Q: What does Eliashberg theory (on r2SCAN's linear response, with PBEsol's spin-orbit correction) give for AgAuZn2 (Fm-3m)?
A: The twice the first moment of the Eliashberg function α²F(ω) is 56.4 meV² and the logarithmic average phonon frequency ω_log in r2SCAN, including any spin-orbit correction is 7.7 meV.

Task: estimate the strained cells' stresses (r2SCAN) result for MgSe2Zn (Pmn21).
Answer: longitudinal modulus M passed to AMSET 86 GPa

Q: What does G0W0 from r2SCAN give for Ba2Bi2KO7 (I4mm)?
A: The band narrowing at E_F from r2SCAN to G0W0 is -9 %, the occupied quasiparticle bandwidth from one-shot GW on r2SCAN is 7.12 eV and the G0W0 quasiparticle weight at the Fermi level (r2SCAN starting point) is 0.64.

Q: What does Boltzmann equation in the hybrid HSE06 give for AlAs2K2Li (Ibam) (temperature: 300)?
A: The mean phonon thermal conductivity at room temperature from Boltzmann transport with the HSE06 hybrid functional is 2.95 W/(m K), the smallest eigenvalue of κ_lat (HSE06, phonon BTE, T = 300 K) is 1.36 W/(m K), the ratio of κ_L along the most conductive direction to that along the least conductive at room temperature (Boltzmann transport, HSE06) is 3.16, the phonon ⟨Γ/ω⟩ at room temperature (HSE06, BTE) is 1.50 % and the off-diagonal share of the lattice thermal conductivity at room temperature in an HSE06 BTE calculation is 5.00 %.

Task: estimate the DFT-r2SCAN result for CuMoO4-III.
Answer: E_f -1.65 eV/atom
In experiments on it, the formation enthalpy is -225 kcal/mol (298 K).

Q: What does DFT-r2SCAN give for Ba2Lu2O5 (Ima2)?
A: The density ρ is 7.25 g/cc, the signed distance to the hull of all other phases (positive above) is 39 meV per atom and the E_coh per atom is 6.32 eV/atom.

Q: What does r2SCAN+rVV10 give for GeHfO4 (I41/a)?
A: The interband spacing to the next-higher band at the electron band edge is 0.79 eV, the minimum splitting between the top two valence bands near the VBM is 0.00 eV, the lowest hole effective mass in any crystal direction is 2.30 mₑ, the highest hole effective mass in any crystal direction is 30.52 mₑ, the energy separation between the VBM and the opposite-spin valence band edge is 0.00 eV and the VB1–VB2 splitting at the VBM is 0.00 eV.

Q: What does DFT-HSE06 give for Cs2Tb6N2Te7 (C2/m) (remark: 4f levels left out)?
A: The calculated band gap is 1.38 eV.

Task: estimate the DFT-r2SCAN result for the (010) face of Ca4Cu3Mn2O4S4 (Ibam).
Answer: surface energy γ 0.89 J m⁻²

Task: estimate the r2SCAN+rVV10 result for HfN2Ti2 (Immm).
Answer: net spin moment 0.00 μB/atom

Q: What does r2SCAN+rVV10 give for the (20-1) face of Cu2Ga2STe3 (C2)?
A: The surface energy γ is 0.57 J m⁻².

Task: estimate the r2SCAN, of the electrons alone, at long wavelengths result for CuGaGeS4 (I-4).
Answer: birefringence 0.058 and optical refractive index 2.656

Task: estimate the DFT-r2SCAN result for YAl3O6 (C2/c).
Answer: calculated smallest direct gap 5.53 eV

Q: What does PBEsol+DMFT at 600 K with no U on the anions give for Fe2O11V3Zn (P-1) (remark: with a gap that is probably too wide)?
A: The photon energy at which an insulator's DMFT absorption coefficient reaches 5 μm⁻¹ is 2.5 eV, the DMFT absorption coefficient at 633 nm is 1.5 per μm, the R(633 nm) from DMFT is 19 %, the paramagnetic-phase gap from DMFT optics is 1.3 eV and the DMFT-calculated solar absorptivity of the insulator at a film thickness of 200 nm is 29 %.

Q: What does r2SCAN, for the best-conducting or the mean polarisation give for Bi2Ga2Te5 (P-3m1) (remark: above a zero of ε1 at 0.72 eV that is too damped to count)?
A: The lowest plasmon resonance energy (max-conductivity or avg. polarization) is 16.43 eV.

Task: estimate the DFT-r2SCAN result for RuZn (P-6m2).
Answer: K_0 196 GPa

Q: What does DFT-r2SCAN give for CdGa4O8Sr (Imm2)?
A: The volume is 13.2 Å3/atom.

Q: What does r2SCAN+DMFT at 600 K with no U on the anions and a fixed double counting give for CoGe2NNiSr2 (Cm) (double counting: fixed, bands: r2scan, kelvin: 600, wavelength: 5000)?
A: The band gap in the paramagnetic state (DMFT optics) is 0.0 eV, the R(5000 nm) from DMFT is 86 %, the DMFT absorption coefficient at 5000 nm is 27.5 per μm, the ratio of DMFT to DFT optical spectral weight up to 0.5 eV is 95 %, the DMFT solar absorptance of a flat surface is 47.9 % and the visible light transmittance of a 10 nm metal film (DMFT) is 40 %.

Q: What does DFT-r2SCAN give for AlCDyO (P63mc)?
A: The volume is 13.4 Å3/atom.

Task: estimate the r2SCAN+rVV10 result for Ge3SeTe2 (P-3m1).
Answer: E_f -0.06 eV/atom

Q: What does DFT-HSE06 give for CaO4Sc2 (Pnma)?
A: The HSE06 lattice thermal conductivity in the a direction at room temperature from the phonon BTE is 4.68 W/(m K), the lattice contribution to the thermal conductivity along b at room temperature (Boltzmann transport, HSE06 hybrid functional) is 11.07 W/(m K), the lattice thermal conductivity along the c axis at room temperature (BTE, HSE06) is 4.64 W/(m K), the κ-weighted median phonon MFP (HSE06, BTE, 300 K) is 19.8 nm, the average isotopically pure lattice thermal conductivity at room temperature (BTE, HSE06) is 6.83 W/(m K) and the 4-phonon scattering normalised by total scattering for heat-transporting modes at room temperature (phonon Boltzmann equation, HSE06 hybrid DFT) is 9.3 %.

Task: estimate the an optimally tuned hybrid with spin-orbit coupling result for BCsSe3 (P21/c).
Answer: calculated band gap 3.51 eV

Task: estimate the r2SCAN+rVV10 result for ZB InP.
Answer: calculated E_P at the smallest direct gap 13.37 eV

Task: estimate the DFT-r2SCAN result for the (110) face of Ag2GeHgS4 (I-42m).
Answer: surface energy γ 0.38 J m⁻²

Q: What does DFT-HSE06 give for Ge2OSc2Sr2 (I4/mmm)?
A: The volume is 22.6 Å3/atom.

Task: estimate the r2SCAN+rVV10 result for NaAlSe2 (I-42d).
Answer: volume 25.6 Å3/atom
In experiments on NaAlSe2 (C2/c), the volume is 24.88 Å³/atom (diffraction).

Task: estimate the DFT-r2SCAN result for the (001) face of Ag3GePd6 (P21/m).
Answer: electron work function 4.36 eV

Task: estimate the phonons at Γ and the response to a field (r2SCAN) result for InGa3O6 (R3) (temperature: 900, bands: hse06, carriers: electrons, doping: 19).
Answer: static dielectric constant ε_s (AMSET input) 14.2 and effective PO phonon energy ħω_PO 76 meV

Q: What does r2SCAN+rVV10 give for alpha-SnSe (Pnma)?
A: The volume is 27.2 Å3/atom.
When SnSe (Fm-3m) is measured, the volume is 27.27 Å³/atom (diffraction).

Q: What does DFT-r2SCAN give for CaZnGe (P63/mmc) (remark: only rough, in a semimetal)?
A: The second-highest principal plasma energy divided by the highest is 1.

Task: estimate the DFT-HSE06 result for CaO8V2Zr (I-4m2).
Answer: calculated band gap 4.07 eV

Q: What does r2SCAN+rVV10 give for As4Se8Si (C2)?
A: The volume is 36.5 Å3/atom.